| Formula | Space group | System | Method | Remark | Result | expt. |
|---|---|---|---|---|---|---|
| kesterite CZTSe | - | +0.5% equibiaxial strain in (100) | r2SCAN+rVV10 | doubtful: the gap is so narrow that the bands may be crossed or inverted | calculated smallest valence-to-conduction band gap at the same k-point 0.085 eV | unstrained Cu2ZnSnSe4 (tetragonal, I-4): band gap 1.0 eV |
| ZrTeS₄ | P2/m, no. 10 | - | PBE0 | - | calculated smallest valence-to-conduction band gap at the same k-point 2.240 eV | - |
| chalcostibite copper antimony disulfide | - | uniaxial strain ∥ [001]: -0.5% | GW (G0W0@r2SCAN) | - | calculated smallest valence-to-conduction band gap at the same k-point 1.145 eV | unstrained CuSbS2 (Pnma): smallest direct gap 1.45 eV (powder, diffuse reflectance) |
| CdTiO₃ (cadmium titanate) | Cmc2₁, no. 36 | using the ZnTiO₃ cell parameters | HSE12 | - | calculated smallest valence-to-conduction band gap at the same k-point 4.404 eV | unstrained CdTiO3 (Pnma): band gap 2.8 eV (powder, diffuse reflectance) |
| Be3Zn3Se5Te | P3m1 | - | PBEsol | - | calculated smallest valence-to-conduction band gap at the same k-point 0.888 eV | - |
| hexagonal zinc telluride | P6₃mc, no. 186 | -1.2% equibiaxial strain in (0001) | r2SCAN0 | - | calculated smallest valence-to-conduction band gap at the same k-point 3.285 eV | ZnTe (P63mc): band gap 2.3 eV (nanostructure, micro-photoluminescence of single nanowires at room temperature) |
| YCd2AsO6 | R3 | - | GW (G0W0@HSE06) | - | calculated smallest valence-to-conduction band gap at the same k-point 4.122 eV | - |
| MgHfN2 | R-3m | at 10 GPa | HSE06 | - | calculated smallest valence-to-conduction band gap at the same k-point 3.441 eV | - |
| InAl2Bi3 | Imm2 | on the lattice of InAl2Sb3 | r2SCAN+D3(BJ) | - | calculated smallest valence-to-conduction band gap at the same k-point 0.152 eV | - |
| MgSiO3 | R32 | at 2 GPa | HSE06 | - | calculated smallest valence-to-conduction band gap at the same k-point 7.501 eV | MgSiO3 (enstatite, Pbca) at ambient pressure: band gap 8.8 eV (300 K, normal-incidence specular reflectance) |
| cesium lead fluoride (Cs₂PbF₆) | P3̄m1, no. 164 | - | PBEsol | - | calculated smallest valence-to-conduction band gap at the same k-point 3.821 eV | - |
| AcZn2PN4 | I-42m | +1.5% biaxial strain in the (100) plane | PBEsol | - | calculated smallest valence-to-conduction band gap at the same k-point 1.709 eV | - |
| Sn3Ge2S10 | P-3m1 | -2.4% biaxial strain in the (0001) plane | HSE06 | - | calculated smallest valence-to-conduction band gap at the same k-point 1.817 eV | - |
| LaSeO | I4/mmm, no. 139 | using the LaSO cell parameters | PBEsol0 | - | calculated smallest valence-to-conduction band gap at the same k-point 3.005 eV | - |
| NaAuF2 | P63/mmc | - | r2SCANh | - | calculated smallest valence-to-conduction band gap at the same k-point 1.710 eV; optical transition energy (median) 6.274 eV | - |
| copper cadmium aluminum sulfide (CuCdAlS₃) | Cm, no. 8 | +2% equibiaxial strain in (001) | HSE06 | - | calculated smallest valence-to-conduction band gap at the same k-point 1.904 eV; E_strained − E_unstrained 4.840 meV atom⁻¹; half-trace of the in-plane stress tensor (compression negative) 1.844 GPa | - |
| HfSiGe2O8 | Pmmm | - | DD-RSH-CAM | - | calculated smallest valence-to-conduction band gap at the same k-point 4.962 eV | - |
| InGa4N5 | R3m | - | HSE06 | - | calculated smallest valence-to-conduction band gap at the same k-point 1.836 eV | InGa4N5 (alloy, P63mc): band gap 2.58 eV (film, 51 nm, band-edge photoluminescence peak) |
| Al₂Ga₃P₃Sb₂ | Imm2, no. 44 | -1% equibiaxial strain in (001) | r2SCAN+D3(BJ) | - | calculated smallest valence-to-conduction band gap at the same k-point 0.602 eV | - |
| barium scandium oxide (Ba₃Sc₄O₉) | R3̄, no. 148 | - | SOGGA | - | calculated smallest valence-to-conduction band gap at the same k-point 3.581 eV | - |
| zinc-blende indium phosphide | - | - | DD-RSH-CAM | - | calculated smallest valence-to-conduction band gap at the same k-point 1.355 eV | band gap 1.34 eV (298 K) |
| sodium barium antimonide (NaBaSb) | P4/nmm, no. 129 | - | HSE06 | - | calculated smallest valence-to-conduction band gap at the same k-point 1.157 eV | - |
| YC3O6H3 | R3m | - | vdW-DF-cx | - | calculated smallest valence-to-conduction band gap at the same k-point 3.803 eV | - |
| KCsSb₂SSe₃ | P1, no. 1 | -1.5% equibiaxial strain in (001) | HSE06 | - | calculated smallest valence-to-conduction band gap at the same k-point 2.350 eV | - |